## tetragonal Ir₃NiSc₄ (I4/mmm)
PET-OMat-S (machine-learned potential) results
atomic volume: 16.7 Å3/atom

## BeGeN2 (I-42d), +1.6% biaxial strain in the (001) plane
TM results
atomic volume: 9.4 Å3/atom

## rhombohedral GaIr₃YGd (R3m), under 12 GPa
HSE06 results
atomic volume: 16.8 Å3/atom

## trigonal Ag₃RbTe₂ (P-3m1)
r²SCAN results
atomic volume: 36.6 Å3/atom
experiment: Ag3RbTe2 (C2/m): volume 28.47 Å³/atom (diffraction)

## monoclinic Sn₂Ga (C2/m)
PET-OMat-S (machine-learned potential) results
atomic volume: 25.3 Å3/atom

## hexagonal NbTi₂C₂Si (P6₃mc)
PET-OMAD-S (machine-learned potential) results
atomic volume: 12.1 Å3/atom

## Au4SnSb (P4mm)
PBEsol results
atomic volume: 20.1 Å3/atom

## Sn3SSeTe (P3m1)
PBEsol results
atomic volume: 26.9 Å3/atom

## tetragonal ZnAu₃Ag₂ (P4/mmm)
LDA results
atomic volume: 15.9 Å3/atom

## Sc3AlN4 (R-3m)
PET-OMat-S (machine-learned potential) results
atomic volume: 10.8 Å3/atom

## tetragonal Cr₅W₃ (P4/mmm)
HISS+SOC results
atomic volume: 13.0 Å3/atom

## rhombohedral In₂Y₂S (R-3m)
HSE06 results
atomic volume: 26.4 Å3/atom

## orthorhombic CaSr₂BaS₄ (Cmmm)
vdW-DF2 results
atomic volume: 29.2 Å3/atom

## orthorhombic GeGa₂O₄ (Ama2), (010) plane strained biaxially by -2%
GFN1-xTB (tight binding) results
atomic volume: 15.3 Å3/atom

## monoclinic Ge₂PtS₆ (C2/m)
rVV10 results
atomic volume: 20.2 Å3/atom

## cubic AlCuNiTi (F-43m), under 8 GPa
r²SCAN results
atomic volume: 12.3 Å3/atom

## scheelite-type VScO₄, (001) plane strained biaxially by -1.5%
r²SCAN+rVV10 results
atomic volume: 10.2 Å3/atom
experiment: unstrained VScO4 (I41/amd): volume 11.72 Å³/atom (diffraction)

## A15 IrTi₃ (Pm-3n), (001) plane strained biaxially by +3.6%
SevenNet-l3i5 (machine-learned potential) results
atomic volume: 16.2 Å3/atom
experiment: unstrained IrTi3 (Pm-3n): volume 15.64 Å³/atom (diffraction)

## cubic VAu₃Se₄ (P-43m), (110) plane strained biaxially by +0.75%
WC results
atomic volume: 27.0 Å3/atom

## cubic TlMgCl₃ (Pm-3m)
TPSS results
atomic volume: 24.9 Å3/atom

## trigonal CrSnInF₆ (P3)
r²SCAN+rVV10 results
remark: doubtful
atomic volume: 15.5 Å3/atom

## monoclinic ZrCu₂RbKTe₄ (P2)
HSE06 results
atomic volume: 32.1 Å3/atom

## stannite SnCdCu₂Te₄, uniaxially strained by -0.8% along [001]
r²SCAN+rVV10 results
atomic volume: 29.7 Å3/atom

## tetragonal Zr₂N (I4₁/amd)
PBEsol results
atomic volume: 16.0 Å3/atom

## trigonal In₂PdY₃ (P-3m1)
OFR2 results
atomic volume: 24.3 Å3/atom

## GaTa₂C MAX phase (P6₃/mmc), uniaxially strained by +2.4% along [1-100]
MACE-MPA-0 (machine-learned potential) results
atomic volume: 14.6 Å3/atom

## LiSe8 (C2)
HSE12s results
atomic volume: 29.0 Å3/atom

## trigonal Ag₂TeI₆ (P-31m)
r²SCAN+D3(BJ) results
atomic volume: 36.2 Å3/atom

## tetragonal Bi₄SrBa₃Cs₄ (I-42m)
PBE0+SOC results
atomic volume: 54.7 Å3/atom

## rhombohedral SrBaAsI (R3m)
LDA results
atomic volume: 36.1 Å3/atom

## orthorhombic NbAlO₄ (Cmmm), (100) plane strained biaxially by +2%
HSE06 results
atomic volume: 10.6 Å3/atom

## tetragonal AlAgMg₂Se₄ (I-42m), (001) plane strained biaxially by +0.8%
r²SCAN results
atomic volume: 25.6 Å3/atom